Calculated properties

| Crystal | Space group | Case | Theory | Result | measured |
|---|---|---|---|---|---|
| cubic perovskite lanthanum aluminate | - | - | PBE | lattice constant a 3.811 Å; ρ_calc 6.418 g/cm3; average nearest-neighbor distance 2.063 Å; shortest Al nearest-neighbor distance 1.905 Å | a = 3.792 Å (cubic, cubic cell); LaAlO3 (perovskite, R-3c): density = 6.532 g/cm³ (from unit-cell volume) |
| C15 HfMo₂ | - | - | LDA+SOC | computed bandgap energy 0.00 eV | HfMo2 (hP24 (Ni2Mn type), P63/mmc): band gap = 0 eV (a metal, no gap) |
| lithium niobite (LiNbO₂) | - | +1% isotropic strain within the (0001) plane | PBE | lattice constant a 2.948 Å; c-axis lattice parameter 10.49 Å; ρ_calc 5.546 g/cm3; average nearest-neighbor distance 2.146 Å; shortest Li–X distance (X in the first shell) 2.143 Å; longest Li–X distance (X = first-shell neighbor) 2.143 Å | unstrained LiNbO2 (P63/mmc): a = 2.921, c = 10.459 Å (diffraction) |
| CoNiSi2 | Pmm2 | +1.5% shear strain between [001] and [010] | LDA | magnetization M 0.00 μB per atom | - |